Task: estimate the r2SCAN meta-GGA result for Mo3 Ru5 in No. 25 (-3% isotropic strain within the (001) plane).
Answer: N(E) within ~0.2 eV of EF 0.958 states/eV per atom, E_strain 45.41 meV per atom and mean in-plane stress (negative in compression) -17.35 GPa

Q: What does PET-OMat-S (machine-learned potential) give for Co1 Ru1 in No. 123 (remark: without LO-TO splitting)?
A: The highest-frequency Γ mode without LO–TO splitting is 188 1/cm.

Q: What does DFT (PBE) give for potassium lutetium sulfide (KLuS2) in No. 166 (P = 2 GPa)?
A: The computed energy band gap is 2.24 eV.
In the lab, KLuS2 (R-3m) shows an optical gap of 4.03 eV (at room temperature, by photoluminescence excitation, on Eu-doped single-crystalline platelets).

Q: What does DFT (PBE) give for Ga1 N5 Sc3 Y1 in No. 160 (cell parameters taken from YSc3InN5) (remark: without LO-TO splitting)?
A: The highest-frequency Γ mode without LO–TO splitting is 585 1/cm.

Task: estimate the SevenNet-l3i5 (machine-learned potential) result for rhombohedral Ba2BiTaO6 (remark: doubtful: the cell is unstable against strain in DFT).
Answer: bulk modulus 125 GPa

Q: What does DFT (PBEsol) give for Bi1 Ga1 Mn2 Pt2 in No. 160 (ferromagnetic configuration)?
A: The N(E) within ~0.4 eV of EF is 0.601 states/eV per atom, the spin polarization near the Fermi level is -12.10 % and the max. atomic spin moment ms is 3.851 Bohr magnetons.

Task: estimate the DFT (PBEsol) result for Ge3 S2 Sn2 Te3 in No. 8 (remark: doubtful: the gap is so narrow that the bands may be inverted).
Answer: orientationally averaged effective hole mass (harmonic average) 0.103 m_e

Task: estimate the DFT-LDA result for S2 Se2 V1 W1 in No. 187.
Answer: total magnetic moment per atom 0.00 μ_B/atom

Q: What does DFT (PBE) give for Ge1 O4 Si1 in No. 5?
A: The cell length a is 8.994 angstrom, the b-axis lattice constant is 5.093 angstrom, the lattice parameter c is 8.493 angstrom, the density is 2.812 g cm⁻³, the mean NN distance is 1.682 angstrom and the lattice angle β of the conventional cell is 91.03 deg.

Task: estimate the PET-OMat-S (machine-learned potential) result for Li2Sr6SbAsO12 in R-3.
Answer: mean atomic volume 14.0 Å³/atom

Task: estimate the DFT (PBE) result for a nanosheet of Bi2 In1 Sb1 Se6.
Answer: orientationally averaged effective hole mass (harmonic average) 0.734 m_e

Q: What does DFT (PBE) give for Cu2NiSn in Cmcm (-1% biaxial strain in the (001) plane)?
A: The mean atomic volume is 13.8 Å³/atom.
When unstrained Cu2NiSn (Fm-3m) is measured, the volume is 13.26 Å³/atom (diffraction).

Task: estimate the DFT (PBE) result for Ru3 Si3 V1 Zr2 in No. 38.
Answer: maximum first-shell Ru–neighbour separation r_max 3.040 angstrom

Task: estimate the PET-OMAD-S (machine-learned potential) result for Co3 Ge4 Ni1 in No. 146 (+1.6% isotropic strain within the (0001) plane).
Answer: mean atomic volume 12.2 Å³/atom

Task: estimate the r2SCAN meta-GGA result for strontium digallide (SrGa2) in No. 191 (remark: without LO-TO splitting).
Answer: highest-frequency Γ mode without LO–TO splitting 221 1/cm

Q: What does PET-MAD-S 1.6 (machine-learned potential) give for PbZrO3 in Amm2 (+3% biaxial strain in the (100) plane)?
A: The E_strain is 17.36 meV per atom and the mean in-plane stress (negative in compression) is 5.659 GPa.